DFT results

1. LiSc2BiO6 (R3), -0.75% biaxial strain in the (0001) plane: PBEsol elastic strain energy 1.086 meV per atom, mean biaxial stress (tension positive) -1.970 GPa
2. cubic CoV (Pm-3m, #221): r²SCAN+SOC electronic density of states near the Fermi level (within about 0.2 eV) 0.531 states/eV per atom, largest atomic spin magnetic moment 1.473 Bohr magnetons, maximum absolute site-resolved orbital moment m_orb 0.039 Bohr magnetons
3. orthorhombic La6GeBi2 (Amm2, #38): SevenNet-0 (machine-learned potential) (remark: doubtful) frequency of the lowest Γ-point optical mode (negative values denote imaginary frequencies) 27.87 cm⁻¹
4. hexagonal Nb2SiC (P63/mmc, #194), under biaxial strain of +1% in the (0001) plane: PBEsol electronic density of states near the Fermi level (within about 0.2 eV) 0.349 states/eV per atom, elastic strain energy 2.202 meV per atom, mean biaxial stress (tension positive) 2.603 GPa
5. tetragonal AgNi4 (I4/m, #87): SevenNet-l3i5 (machine-learned potential) formation enthalpy 0.17 eV per atom
6. tetragonal Al3Cu4Ta (P4/mmm, #123): r²SCAN compression modulus 153 GPa
7. orthorhombic NiPtIr2 (Pmm2, #25): RPA@r²SCAN ΔE relative to I-4m2 -11.41 meV per atom
8. tetragonal MoSrO4, at a pressure of 8 GPa: vdW-DF2 average volume per atom 14.2 Å³/atom; vs measured: MoSrO4 (I41/a) at ambient pressure: volume = 14.71 Å³/atom (diffraction)
9. rhombohedral NaSr2O2I (R-3m, #166): PBEsol compression modulus 45 GPa
10. CsCl-type AlIr: HSE06 electronic density of states near the Fermi level (within about 0.2 eV) 0.135 states/eV per atom, Hill shear modulus 126.6 GPa, aggregate Young's modulus Y (VRH) 326.4 GPa, c11 393.7 GPa, c12 190.4 GPa, c44 146.6 GPa
11. tetragonal LiNaFr2Se2 (P-4m2, #115), under uniaxial strain of +3% in the [100] direction: sX-LDA computed lowest direct bandgap 2.225 eV, median of the optical transition energies 5.730 eV
12. trigonal Y2Ti6N (P-3m1, #164): PBEsol Hill shear modulus 32.45 GPa, aggregate Young's modulus Y (VRH) 86.13 GPa, c11 108.9 GPa, c12 74.97 GPa, c13 50.81 GPa, c33 182.3 GPa